Q: What does MACE-MPA-0 (machine-learned potential) give for the point defect V_N⁰ (site 2 of 3) in ordered Hf0.8Ti0.2N (space group R-3m, #166) (relative to the pure elements, supercell of 30 atoms)?
A: The ΔEf is 3.2 eV.

Task: estimate the HSEsol result for GeS(11-20) (space group R3m, #160) (thickness t = 15.0 Å).
Answer: IP 5.1 eV
As measured, GeS (orthorhombic layered, Pnma) has an ionisation energy of 5.74 eV (XPS).

Q: What does PET-OMat-S (machine-learned potential) give for the point defect Co_Pt in PtIr (space group Pmmn, #59) (substitution level 1/16)?
A: The substitution energy is -0.2 eV.

Q: What does r2SCAN give for the point defect In_Nb (site 2 of 2) in MoWNb2S8 (space group Pmm2, #25) (substitution level 1/4) (remark: doubtful: it includes the strain energy of another functional's geometry)?
A: The substitution energy is 4.2 eV.

Task: estimate the PBEsol result for AlYO3 perovskite(100) (thickness t = 5.3 Å).
Answer: surface formation energy 1.5 J/m²

Q: What does optB86b-vdW give for NbTaNaKO6 (space group Pmmm, #47)?
A: The electron effective mass is 0.41 m0.

Q: What does HSE06+D3(BJ) give for wurtzite InAs (space group P63mc, #186)?
A: The calculated band-gap energy is 0.4 eV.
In the lab, InAs (wurtzite, P63mc) shows a band gap of 0.44 eV (nanostructure, 300 K, polarized photocurrent spectroscopy).

Q: What does LDA give for the (010) surface of PdPt2Co3O6 (space group C2/m) (4.2 Å film)?
A: The D(E) averaged from about 0.2 eV below to about 0.2 eV above EF is 1.013 states/eV per atom, the spin polarization P close to the Fermi level is -37.38 % and the max. atomic spin moment ms is 1.475 μB.